First-principles data

Within PBEsol+U, Cs2WBr6 (Fm-3m) is found to have a V/N of 33 Å^3/atom. Experimentally, Cs2WBr6 (Fm-3m) has a volume of 34.34 Å³/atom (diffraction).